{"formula": "La2Rh2Ga", "sg": "Immm", "xc": "r²SCAN", "mean Bader charge (La) [e]": 1.33, "mean Bader charge (Rh) [e]": -1.22, "mean Bader charge (Ga) [e]": -0.23}
{"formula": "Ca2ZnBi2", "sg": "Ibam", "xc": "r²SCAN+rVV10", "field gradient Vzz (Ca) [×10²¹ V/m²]": -0.61, "field gradient's asymmetry (Ca)": 0.26, "quadrupole coupling size (Ca) [MHz]": 0.602, "highest NQR line (Ca) [MHz]": 0.128, "field gradient Vzz (Zn) [×10²¹ V/m²]": 1.53, "field gradient's asymmetry (Zn)": 0.07}
{"formula": "NaPrGeS4", "sg": "P21/m", "xc": "r²SCAN", "field gradient Vzz (Na) [×10²¹ V/m²]": -0.35, "field gradient's asymmetry (Na)": 0.82, "quadrupole coupling size (Na) [MHz]": 0.881, "highest NQR line (Na) [MHz]": 0.488, "field gradient Vzz (Ge) [×10²¹ V/m²]": -3.15, "field gradient's asymmetry (Ge)": 0.02}
{"formula": "ReO2F3 (rhenium dioxide trifluoride)", "sg": "P21/c", "xc": "r²SCAN+rVV10", "bulk over shear modulus": 1.31, "longitudinal sound speed [km/s]": 2.65, "transverse sound speed [km/s]": 1.63, "mean sound speed [km/s]": 1.80, "Debye temperature [K]": 227, "minimum lattice thermal conductivity [W/(m K)]": 0.59}
{"formula": "LiMoF4", "sg": "P21/c", "xc": "r²SCAN+U", "net moment [μB per atom]": 0.00}
{"formula": "intermetallic Cu7Zn3", "sg": "C2/m", "xc": "r²SCAN", "electrons per atom (filled shells, Cu 3d)": 9.8, "band centre from the Fermi level (filled shells, Cu 3d) [eV]": -3.25, "electrons per atom (filled shells, Zn 3d)": 10, "band centre from the Fermi level (filled shells, Zn 3d) [eV]": -7.76}
{"formula": "lithium cobalt oxide LiCo2O4", "sg": "P2/m", "xc": "r²SCAN+U", "electron mass (along b) [m_e]": 2.1, "electron mass (at 13° from a) [m_e]": 5.3, "electron mass (at 13° from the normal to the ab plane) [m_e]": 19}
{"formula": "thallium nickel plutonium sulfide TlNiPu2S4", "sg": "Cmcm", "xc": "r²SCAN", "sizes of spin moments (with spin-orbit coupling, Ni) [μB]": 0.78, "sizes of spin moments (with spin-orbit coupling, Pu) [μB]": 4.48}
{"formula": "Ba3Mg", "sg": "Cmcm", "xc": "r²SCAN", "resistivity times mean free path along worst axis [×10⁻¹⁶ Ω m²]": 57.7, "spin polarisation of current [%]": -15}
{"formula": "scandium iron silicide Sc3Fe4Si4", "sg": "Immm", "xc": "r²SCAN", "states at the Fermi level per eV per atom of its element (Sc 3d)": 0.69, "states at the Fermi level per eV per atom of its element (Fe 3d)": 0.87, "states at the Fermi level per eV per atom of its element (Si 3p)": 0.16}
{"formula": "Y3Pt8Au", "sg": "R3m", "xc": "r²SCAN", "absorption of a small sphere in water (400 to 700 nm) [μm²/μm³]": 13, "absorption of a small sphere in water (700 to 1350 nm) [μm²/μm³]": 5.3}
{"formula": "barium rhodium palladium antimonide Ba2RhPd4Sb3", "sg": "P-4m2", "xc": "r²SCAN", "states at the Fermi level per eV per atom of its element (Ba 5d)": 0.47, "states at the Fermi level per eV per atom of its element (Rh 4d)": 2.05, "states at the Fermi level per eV per atom of its element (Pd 4d)": 0.46, "states at the Fermi level per eV per atom of its element (Sb 5s)": 0.040, "states at the Fermi level per eV per atom of its element (Sb 5p)": 0.64}
{"formula": "niobium nickel carbide Nb3Ni3C", "sg": "Fd-3m", "xc": "r²SCAN", "states at the Fermi level per eV per atom of its element (Nb 4d)": 1.02, "states at the Fermi level per eV per atom of its element (Ni 3d)": 0.82, "states at the Fermi level per eV per atom of its element (C 2p)": 0.11}
{"formula": "intermetallic Y3PdPt2", "sg": "Cmmm", "xc": "r²SCAN", "reflectance (450 nm) [%]": 35, "reflectance (550 nm) [%]": 48, "reflectance (633 nm) [%]": 56, "reflectance (650 nm) [%]": 57}
{"formula": "sodium lithium thallium chloride Na2LiTlCl6", "sg": "R3", "xc": "r²SCAN+rVV10", "distance to the next valence band [eV]": 0.00}
{"formula": "strontium platinum arsenide SrPt3As", "sg": "I4mm", "xc": "r²SCAN", "mean Bader charge (Sr) [e]": 1.43, "mean Bader charge (Pt) [e]": -0.53, "mean Bader charge (As) [e]": 0.16}
{"formula": "intermetallic Sr2Ni2In3", "sg": "C2/m", "xc": "r²SCAN", "shear modulus [GPa]": 28.3, "Young's modulus [GPa]": 72.5, "Poisson ratio": 0.28, "density [g/cm³]": 6.39, "hydrostatic bulk modulus [GPa]": 53.9, "universal anisotropy index": 0.64}
{"formula": "C12H16Br2CuN4O2", "sg": "P-1", "xc": "r²SCAN+rVV10", "distance to the next valence band of its spin [eV]": 0.13}
{"formula": "intermetallic MnFe4Ir15", "sg": "P4/mmm", "xc": "HSE06", "computed band gap [eV]": 0.00}
{"formula": "intermetallic La6Ni3Zn", "sg": "P21/m", "xc": "r²SCAN", "electrons per atom (filled shells, Zn 3d)": 9.9, "band centre from the Fermi level (filled shells, Zn 3d) [eV]": -7.32}
{"formula": "intermetallic ScZnGa4", "sg": "Immm", "xc": "r²SCAN", "width of hyperbolic range [eV]": 0.00, "mean interband ε2 from 800 to 2500 nm": 62}
{"formula": "ytterbium nickel silicide YbNiSi2", "sg": "Cmcm", "xc": "r²SCAN", "electrons per atom (filled shells, Yb 5d)": 2.2, "band centre from the Fermi level (filled shells, Yb 5d) [eV]": -3.94, "electrons per atom (filled shells, Yb 4f)": 13.6, "band centre from the Fermi level (filled shells, Yb 4f) [eV]": -0.38, "electrons per atom (filled shells, Ni 3d)": 8.9, "band centre from the Fermi level (filled shells, Ni 3d) [eV]": -2.66}
{"formula": "intermetallic Ag2Zn2Ga5", "sg": "P-1", "xc": "r²SCAN", "electrons per atom (filled shells, Ag 4d)": 9.7, "band centre from the Fermi level (filled shells, Ag 4d) [eV]": -5.67, "electrons per atom (filled shells, Zn 3d)": 10, "band centre from the Fermi level (filled shells, Zn 3d) [eV]": -7.81, "electrons per atom (filled shells, Ga 4s)": 1.3, "band centre from the Fermi level (filled shells, Ga 4s) [eV]": -6.31}
{"formula": "intermetallic YRh2Ir", "sg": "R-3m", "xc": "r²SCAN", "width of hyperbolic range [eV]": 0.00, "mean interband ε2 from 800 to 2500 nm": 64}
{"formula": "intermetallic Ti3Ni5", "sg": "Ibam", "xc": "r²SCAN", "states at the Fermi level per eV per atom of its element (Ti 3d)": 0.71, "states at the Fermi level per eV per atom of its element (Ni 3d)": 0.33}
{"formula": "intermetallic AgGaAl2", "sg": "P4/mmm", "xc": "r²SCAN", "volume [Å³ per atom]": 16.6}
{"formula": "barium uranium nickel arsenide BaUNi2As2", "sg": "P-3m1", "xc": "HSE06", "computed band gap [eV]": 0.00}
{"formula": "intermetallic ScZrZnAl", "sg": "P4mm", "xc": "r²SCAN", "bulk modulus [GPa]": 97}
{"formula": "HoOs2Si2", "sg": "I4/mmm", "xc": "r²SCAN", "unscreened plasma energy of free electrons [eV]": 4.83, "least unscreened plasma energy over polarisations [eV]": 4.43, "lowest plasmon [eV]": 21.17, "plasmonic quality −ε1/ε2 at 633 nm": 0.01, "sunlight absorbed by an opaque piece [%]": 47, "daylight through a 10 nm film [%]": 46}
{"formula": "intermetallic HfCoGa2", "sg": "I4mm", "experiment": "volume 15.17 Å³/atom (diffraction)", "xc": "r²SCAN", "volume [Å³ per atom]": 14.8}
{"formula": "Ba5BiSbO2", "sg": "P4/mmm", "xc": "r²SCAN+rVV10", "electron mass (in the ab plane) [m_e]": 0.49, "electron mass (along c) [m_e]": 0.14}
{"formula": "intermetallic Sr3Pd2Cu4", "sg": "C2/m", "xc": "r²SCAN", "colour CIELAB (L*)": 74, "colour CIELAB (a*)": 0.00, "colour CIELAB (b*)": 0.00, "colour CIELAB (C*)": 0.00}